Simulation summary

formula, space group, experiment, functional, volume [Å³/atom]
Sn11MgBa4O16, "Pm, No. 6", -, r2SCANh, 19.5
LiMgPdSb, F-43m, -, r2SCAN, 17.2
TiSe15O32, "Cm, No. 8", -, HSE06+D3, 14.3
HfZnN2, "P3m1, No. 156", -, r2SCANh, 12.0
Heusler MnFe2Ge, -, -, r2SCAN, 12.1
fcc Ne, Fm-3m, -, rev-vdW-DF2, 22.3
SnGaZnSb3, "Cm, No. 8", -, r2SCAN+rVV10, 30.2
AgHgAsS3, Cc, volume = 21.86 Å³/atom (diffraction), HSE06, 23.1